Computed values

AlNiRuTi in P4mm, #99 | DFT-PBEsol | volume: 13.1 Å³/atom
Fe3Ni5B4 in Pm | DFT-PBE | volume: 8.9 Å³/atom
Al2BiGa5O12 in R3, #146 | DFT-PBEsol | volume: 10.1 Å³/atom
CdCl2 in R-3m, #166 | DFT (LDA) | volume: 22.8 Å³/atom; vs experiment: volume 24.94 Å³/atom (diffraction)
Al3Ga2InP3As3 in Cm, #8 | PET-OMAD-S+D3(BJ) (machine-learned potential) | volume: 21.7 Å³/atom
hexagonal close-packed Ti | PET-OMat-S (machine-learned potential) | volume: 17.3 Å³/atom; vs experiment: volume 17.66 Å³/atom (diffraction)
ZnCdS2 in P3m1, #156 | DFT-PBEsol | volume: 21.9 Å³/atom
HgMg5SSe5 in Cm, #8 | MACE-MPA-0 (machine-learned potential) | volume: 27.2 Å³/atom
Hf4PdCd in C2/m | DFT-PBE | volume: 20.8 Å³/atom
FeB4 in Pnnm | DFT-PBEsol | volume: 7.0 Å³/atom; vs experiment: volume 7.28 Å³/atom (diffraction)
orthorhombic Ag2SO4 in Fddd, #70 | MACE-MPA-0 (machine-learned potential) | volume: 14.6 Å³/atom; vs experiment: volume 13.40 Å³/atom (diffraction)
antiperovskite Mn3AgN in Pm-3m | SevenNet-l3i5 (machine-learned potential) | volume: 12.8 Å³/atom; vs experiment: volume 12.99 Å³/atom (diffraction)